DFT results

When BST 50/50 (BaSrTi₂O₆) [P4/mmm] is calculated with TPSS, the theoretical minimum direct energy gap is 2.121 eV. In the lab, BaSrTi2O6 (alloy, Pm-3m) shows a smallest direct gap of 3.96 eV (film, optical transmittance). We ran DD-r2SCANH on sellaite (magnesium difluoride) (under biaxial strain of +2% in the (110) plane) and found that its theoretical minimum direct energy gap is 13.40 eV. Measurements on unstrained MgF2 (P42/mnm) find a band gap of 12.4 eV (reflectance).